harmonic phonons (r²SCAN+U, with PBEsol+U's Born charges) run on Na4NiO3 (Cc), element: Ni finished: lowest optical phonon at Γ (negative if imaginary) by r2SCAN+U = 57 cm⁻¹, highest phonon at Γ without the LO shift by r2SCAN+U = 569 cm⁻¹, lowest phonon among the waves that double the cell (negative if imaginary) by r2SCAN+U = 49 cm⁻¹, most imaginary phonon (negative, or 0 if there is none) by r2SCAN+U = 0 cm⁻¹, top of the phonon spectrum by r2SCAN+U = 611 cm⁻¹, mean phonon frequency by r2SCAN+U = 260 cm⁻¹
harmonic phonons (r²SCAN+U, with PBEsol+U's Born charges) run on Ca2Cu3O5 (Cmmm), element: Ca finished: lowest optical phonon at Γ (negative if imaginary) by r2SCAN+U = 40 cm⁻¹, highest phonon at Γ without the LO shift by r2SCAN+U = 647 cm⁻¹, lowest phonon among the waves that double the cell (negative if imaginary) by r2SCAN+U = 16 cm⁻¹, most imaginary phonon (negative, or 0 if there is none) by r2SCAN+U = 0 cm⁻¹, top of the phonon spectrum by r2SCAN+U = 684 cm⁻¹, mean phonon frequency by r2SCAN+U = 301 cm⁻¹
harmonic phonons (r²SCAN+U, with PBEsol+U's Born charges) run on CaFeTi2O6 (P42/nmc), element: Fe finished: lowest optical phonon at Γ (negative if imaginary) by r2SCAN+U = -54 cm⁻¹, highest phonon at Γ without the LO shift by r2SCAN+U = 777 cm⁻¹, lowest phonon among the waves that double the cell (negative if imaginary) by r2SCAN+U = -34 cm⁻¹, most imaginary phonon (negative, or 0 if there is none) by r2SCAN+U = -54 cm⁻¹, top of the phonon spectrum by r2SCAN+U = 777 cm⁻¹
r²SCAN+U, harmonic run on Pt2TiO6 (P4_2/mnm) finished: lowest optical phonon at Γ (negative if imaginary) by r2SCAN+U = 93 cm⁻¹, highest phonon at Γ without the LO shift by r2SCAN+U = 799 cm⁻¹, lowest phonon among the waves that double the cell (negative if imaginary) by r2SCAN+U = 62 cm⁻¹, most imaginary phonon (negative, or 0 if there is none) by r2SCAN+U = 0 cm⁻¹, top of the phonon spectrum by r2SCAN+U = 801 cm⁻¹, mean phonon frequency by r2SCAN+U = 412 cm⁻¹
harmonic phonons (r²SCAN+U+rVV10, with PBEsol+U's Born charges) run on CuNi4O5 (P-1) finished: lowest optical phonon at Γ (negative if imaginary) by r2SCAN+U = 152 cm⁻¹, highest phonon at Γ without the LO shift by r2SCAN+U = 538 cm⁻¹, lowest phonon among the waves that double the cell (negative if imaginary) by r2SCAN+U = 87 cm⁻¹, most imaginary phonon (negative, or 0 if there is none) by r2SCAN+U = 0 cm⁻¹, top of the phonon spectrum by r2SCAN+U = 580 cm⁻¹, mean phonon frequency by r2SCAN+U = 321 cm⁻¹
harmonic phonons (r²SCAN+U, with PBEsol+U's Born charges) run on beta-NiB4O7 finished: lowest optical phonon at Γ (negative if imaginary) by r2SCAN+U = 160 cm⁻¹, highest phonon at Γ without the LO shift by r2SCAN+U = 1182 cm⁻¹, lowest phonon among the waves that double the cell (negative if imaginary) by r2SCAN+U = 152 cm⁻¹, most imaginary phonon (negative, or 0 if there is none) by r2SCAN+U = 0 cm⁻¹, top of the phonon spectrum by r2SCAN+U = 1320 cm⁻¹, mean phonon frequency by r2SCAN+U = 663 cm⁻¹
harmonic phonons (r²SCAN+U, with PBEsol+U's Born charges) run on 2H-barium manganite (P6_3/mmc) finished: lowest optical phonon at Γ (negative if imaginary) by r2SCAN+U = 20 cm⁻¹, highest phonon at Γ without the LO shift by r2SCAN+U = 668 cm⁻¹, lowest phonon among the waves that double the cell (negative if imaginary) by r2SCAN+U = -28 cm⁻¹, most imaginary phonon (negative, or 0 if there is none) by r2SCAN+U = -28 cm⁻¹, top of the phonon spectrum by r2SCAN+U = 686 cm⁻¹ [experiment: highest zone-centre phonon 660 cm⁻¹ (300 K, Raman scattering)]
harmonic phonons (r²SCAN+U, with PBEsol+U's Born charges) run on Nd3Ni2TaO9 (P2_1/c) finished: lowest optical phonon at Γ (negative if imaginary) by r2SCAN+U = 61 cm⁻¹, highest phonon at Γ without the LO shift by r2SCAN+U = 774 cm⁻¹, lowest phonon among the waves that double the cell (negative if imaginary) by r2SCAN+U = 36 cm⁻¹, most imaginary phonon (negative, or 0 if there is none) by r2SCAN+U = 0 cm⁻¹, top of the phonon spectrum by r2SCAN+U = 774 cm⁻¹, mean phonon frequency by r2SCAN+U = 320 cm⁻¹
r²SCAN+U, harmonic run on TiV2O7 (P1) finished: lowest optical phonon at Γ (negative if imaginary) by r2SCAN+U = 62 cm⁻¹, highest phonon at Γ without the LO shift by r2SCAN+U = 1063 cm⁻¹, lowest phonon among the waves that double the cell (negative if imaginary) by r2SCAN+U = 24 cm⁻¹, most imaginary phonon (negative, or 0 if there is none) by r2SCAN+U = 0 cm⁻¹, top of the phonon spectrum by r2SCAN+U = 1064 cm⁻¹, mean phonon frequency by r2SCAN+U = 402 cm⁻¹
r²SCAN+U, harmonic run on zircon lutetium orthovanadate, element: V finished: lowest optical phonon at Γ (negative if imaginary) by r2SCAN+U = 97 cm⁻¹, highest phonon at Γ without the LO shift by r2SCAN+U = 922 cm⁻¹, lowest phonon among the waves that double the cell (negative if imaginary) by r2SCAN+U = 56 cm⁻¹, most imaginary phonon (negative, or 0 if there is none) by r2SCAN+U = 0 cm⁻¹, top of the phonon spectrum by r2SCAN+U = 978 cm⁻¹, mean phonon frequency by r2SCAN+U = 385 cm⁻¹ [experiment: highest zone-centre phonon 901 cm⁻¹ (Raman)]
harmonic phonons (r²SCAN+U, with PBEsol+U's Born charges) run on AlV3O6F2 (Pmma) finished: lowest optical phonon at Γ (negative if imaginary) by r2SCAN+U = 73 cm⁻¹, highest phonon at Γ without the LO shift by r2SCAN+U = 883 cm⁻¹, lowest phonon among the waves that double the cell (negative if imaginary) by r2SCAN+U = 42 cm⁻¹, most imaginary phonon (negative, or 0 if there is none) by r2SCAN+U = 0 cm⁻¹, top of the phonon spectrum by r2SCAN+U = 932 cm⁻¹, mean phonon frequency by r2SCAN+U = 406 cm⁻¹
r²SCAN+U, harmonic run on AlTiBO5 (Pnnm) finished: lowest optical phonon at Γ (negative if imaginary) by r2SCAN+U = 117 cm⁻¹, highest phonon at Γ without the LO shift by r2SCAN+U = 1092 cm⁻¹, lowest phonon among the waves that double the cell (negative if imaginary) by r2SCAN+U = 84 cm⁻¹, most imaginary phonon (negative, or 0 if there is none) by r2SCAN+U = 0 cm⁻¹, highest phonon by r2SCAN+U = 1093 cm⁻¹, mean phonon frequency by r2SCAN+U = 527 cm⁻¹